{"formula": "La3Zn2Sn", "sg": "P4/mmm", "case": "on the lattice of La3Zn2Al", "xc": "optB88-vdW", "calculated VBM–CBM gap [eV]": 0.00}
{"formula": "HgCN2 (mercury(II) cyanamide)", "sg": "I-42d", "xc": "HSE06", "calculated VBM–CBM gap [eV]": 3.24}
{"formula": "Rb2NaRhI4Br2", "sg": "C2/m", "case": "at 2 GPa", "xc": "TASK", "calculated VBM–CBM gap [eV]": 1.57}
{"formula": "RuTiCN", "sg": "Amm2", "xc": "HISS", "calculated VBM–CBM gap [eV]": 0.00}
{"formula": "Mo3WO8", "sg": "Pm-3m", "xc": "HSE06", "remark": "doubtful: the cells may be in different spin or electronic states, so their differences needn't come from the stated change", "calculated VBM–CBM gap [eV]": 1.70}
{"formula": "MgAu2ZnGa", "sg": "P3m1", "xc": "HSE03", "calculated VBM–CBM gap [eV]": 0.00}
{"formula": "RbKIn2PbSn", "sg": "Imm2", "xc": "PBEsol", "calculated VBM–CBM gap [eV]": 0.00}
{"formula": "SrGa2Ge2", "sg": "P-3m1", "xc": "HSE12", "calculated VBM–CBM gap [eV]": 0.00}
{"formula": "1T-platinum(IV) sulfide", "sg": "P-3m1", "xc": "HSE06+D3(BJ)", "calculated VBM–CBM gap [eV]": 0.66, "observed": "band gap = 0.7 eV (powder, quoted from Hulliger)"}
{"formula": "BaPdZn2Sn", "sg": "Imm2", "case": "at 2 GPa", "xc": "HSE06", "calculated VBM–CBM gap [eV]": 0.00}
{"formula": "MnFe7", "sg": "Fm-3m", "xc": "HSE03", "calculated VBM–CBM gap [eV]": 0.00}
{"formula": "TaIrAu", "sg": "Imm2", "xc": "r²SCAN", "calculated VBM–CBM gap [eV]": 0.00}
{"formula": "ScAlN2", "sg": "P-4m2", "case": "-1% biaxial strain in the (001) plane", "xc": "GW (G0W0@HSE06)", "calculated VBM–CBM gap [eV]": 3.74}
{"formula": "Mg2CdSc6In3", "sg": "C2/m", "case": "+2.4% biaxial strain in the (100) plane", "xc": "HISS", "calculated VBM–CBM gap [eV]": 0.00}
{"formula": "PbCd2SeTe2", "sg": "Cm", "case": "+1.5% uniaxial strain along [010]", "xc": "HSEsol", "calculated VBM–CBM gap [eV]": 1.81}
{"formula": "BaPbMo2O8", "sg": "I-4", "xc": "HSE06", "calculated VBM–CBM gap [eV]": 4.44}
{"formula": "FeNi2S4", "sg": "C2/m", "xc": "r2SCAN+SOC", "remark": "doubtful", "calculated VBM–CBM gap [eV]": 0.00}
{"formula": "RhIr2Mg3", "sg": "P4/mmm", "case": "on the lattice of RhNi2Mg3", "xc": "HSE06", "calculated VBM–CBM gap [eV]": 0.00}
{"formula": "Nd2AuZnSi2", "sg": "P-6m2", "case": "at 4 GPa", "xc": "LDA (VWN)", "calculated VBM–CBM gap [eV]": 0.00}
{"formula": "GaBP2", "sg": "R3m", "xc": "r²SCAN", "calculated VBM–CBM gap [eV]": 0.71}
{"formula": "Pt7Ni", "sg": "Fm-3m", "case": "-1% biaxial strain in the (001) plane", "xc": "PBEsol+DMFT", "calculated VBM–CBM gap [eV]": 0.00}
{"formula": "MgCd3S2Te2", "sg": "Cm", "xc": "r2SCAN50", "calculated VBM–CBM gap [eV]": 4.01}
{"formula": "Cd2Mg5Te7", "sg": "R3m", "xc": "HSE06", "calculated VBM–CBM gap [eV]": 2.44}
{"formula": "K2Sb2STe2Se", "sg": "P1", "xc": "HSE06", "calculated VBM–CBM gap [eV]": 1.66}